{"formula": "ordered CdS0.5Se0.25Te0.25", "sg": "Pm", "case": "at 1.5 gigapascals", "xc": "HSE06@PBE", "calculated smallest direct gap [eV]": 1.108}
{"formula": "ordered Sn0.5Ge0.5AlO3", "sg": "R3", "case": "+1.2% isotropic strain within the (0001) plane", "xc": "GLLB-SC", "calculated smallest direct gap [eV]": 2.818}
{"formula": "gallium telluride", "case": "2D slab, ε_biax = +6% in plane", "xc": "HSE06@PBE", "calculated smallest direct gap [eV]": 1.464}
{"formula": "ordered Hf0.5Ti0.5O2", "sg": "I-4m2", "case": "-1.2% isotropic strain within the (001) plane", "xc": "GW (G0W0 from PBE)", "calculated smallest direct gap [eV]": 4.361}
{"formula": "strontium lanthanum gallate", "sg": "I4mm", "case": "+1% isotropic strain within the (110) plane", "xc": "HSE06@PBE", "calculated smallest direct gap [eV]": 5.403}
{"formula": "zinc silicon nitride", "sg": "R3m", "case": "using the ZnGeN2 cell parameters", "xc": "RPBE+U", "calculated smallest direct gap [eV]": 0.641}
{"formula": "BiSbSe2Te", "sg": "R3m", "case": "+1.5% biaxial strain in the (0001) plane", "xc": "LDA (VWN)", "calculated smallest direct gap [eV]": 0.228, "experiment": "unstrained BiSbSe2Te (tetradymite solid solution, R-3m): band gap = 0.3 eV (77 K, scanning tunneling spectroscopy)"}
{"formula": "Pb3HfZr2O9", "sg": "P3m1", "case": "+1.5% isotropic strain within the (0001) plane", "xc": "HSE06@PBE", "calculated smallest direct gap [eV]": 4.077}
{"formula": "Tl2InI3", "sg": "Cmmm", "case": "at 3 gigapascals", "xc": "LAK", "calculated smallest direct gap [eV]": 1.387}
{"formula": "rock-salt aluminum nitride", "case": "+1.6% equibiaxial strain in (111), other strain components zero", "xc": "PBE+D2", "calculated smallest direct gap [eV]": 5.036, "experiment": "AlN (F-43m): smallest direct gap = 5.93 eV (film, spectroscopic ellipsometry)"}
{"formula": "WSeTe", "case": "2D slab", "xc": "HSE06", "calculated smallest direct gap [eV]": 2.003}
{"formula": "cadmium metastannate", "sg": "Cm", "xc": "SCAN", "calculated smallest direct gap [eV]": 0.627, "experiment": "CdSnO3 (Pnma): optical gap = 3.0 eV (at an unstated temperature)"}